First-principles data

- tetragonal ordered Hf0.5Zr0.5O2 [P-4m2]: GW (G₀W₀@PBE) calculated minimum direct band gap 5.946 eV
- monoclinic Y3Sc2BN6 [P2/m]: DFT-HSE06 calculated minimum direct band gap 1.330 eV
- trigonal ordered CdS0.5Se0.5 [P3m1]: DFT-HSE06 calculated minimum direct band gap 1.793 eV
- cubic WN2 [Fd-3m], uniaxial ε_[001] = +4.5%, ε⊥ = 0: GW (G₀W₀@PBE) calculated minimum direct band gap 0.659 eV
- NbFeSb half-Heusler: PBE0 calculated minimum direct band gap 2.866 eV
- orthorhombic In2GaAlAs4 [Pmm2], applied [100]–[001] shear of +1.2%: DFT-PBE (remark: doubtful: the gap is so narrow that the bands may be crossed or inverted) calculated minimum direct band gap 0.089 eV
- orthorhombic Ba2SrTi3O9 [Cmmm]: AM05 calculated minimum direct band gap 1.911 eV
- hexagonal In2SbI [P63mc], +1% biaxial strain parallel to (0001): PBE+D3(BJ) calculated minimum direct band gap 0.912 eV
- half-Heusler HfNiSi: DFT-PBEsol calculated minimum direct band gap 1.124 eV
- trigonal Ga5InSb6 [P3m1]: r²SCAN0 calculated minimum direct band gap 1.323 eV
- orthorhombic YScInN3 [Imm2]: DFT-HSE06 calculated minimum direct band gap 2.722 eV
- rutile-type CaBr2 [P42/mnm], +2% uniaxial strain along [110]: DFT-PBE calculated minimum direct band gap 4.398 eV
- 4H-SiC [P63mc], at 6 GPa: GW (G₀W₀@PBEsol) calculated minimum direct band gap 4.309 eV [experiment: SiC (cubic, F-43m) at ambient pressure: smallest direct gap 6.0 eV (300 K)]
- wurtzite BN, -3% biaxial strain parallel to (10-10): AM05 calculated minimum direct band gap 7.698 eV [experiment: BN (hexagonal layered, P63/mmc): smallest direct gap 6.36 eV (film, 300 K, photocurrent excitation spectroscopy)]
- monoclinic InGa2AlSb4 [Cm]: rSCAN (remark: doubtful: the gap is so narrow that the bands may be crossed or inverted) calculated minimum direct band gap 0.071 eV
- SnGeO4 [I41/a]: GW (G₀W₀@PBE) calculated minimum direct band gap 2.439 eV
- cooperite (PtS), applied [110]–[001] shear of +5.4%: DFT-r2SCAN calculated minimum direct band gap 0.680 eV [experiment: unstrained PtS (P42/mmc): band gap 0.64 eV (thermal gap)]
- rhombohedral HfSnO4 [R-3m]: WC calculated minimum direct band gap 2.772 eV
- SnSi2GeO8 [C2], +3.6% uniaxial strain along [010]: DFT-HSE06 calculated minimum direct band gap 5.308 eV
- rhombohedral CdSnO3 [R32], in the ZnSnO3 lattice: DFT (LDA) calculated minimum direct band gap 0.963 eV [experiment: unstrained CdSnO3 (Pnma): band gap 3.0 eV (powder)]
- rhombohedral SnHfO3 [R-3], -1.5% biaxial strain parallel to (0001): DFT-HSE06 calculated minimum direct band gap 4.016 eV
- vaterite CaCO3 (Ama2 model), at 5 GPa: DFT (LDA) calculated minimum direct band gap 4.785 eV
- tetragonal TaO2Br [P4/mmm]: DFT-PBEsol calculated minimum direct band gap 2.075 eV
- trigonal Ga2InSb2As [P3m1], at 6 GPa: PBE0@PBE calculated minimum direct band gap 1.627 eV